Computed values

H4B2O4 (bis-boronic acid) (space group P2_1/c, no. 14) | RPBE (remark: it relaxed far from the starting structure) | volume per atom: 13.7 Å3/atom; vs experimental value: volume 8.98 Å³/atom (273 K, diffraction)
alpha-vanadium(V) oxide (space group Pmmn, no. 59), on the r2SCAN+rVV10 structure | HSE06 with spin-orbit coupling | theoretical E_g^dir: 3.63 eV; vs experimental value: smallest direct gap 2.3 eV (powder, diffuse reflectance)
IrSe2 (iridium diselenide) (space group Pnma, no. 62) | vdW-DF-cx | formation energy per atom: -0.32 eV per atom
rutile-type cobalt fluoride | r2SCAN0 | theoretical band gap: 6.47 eV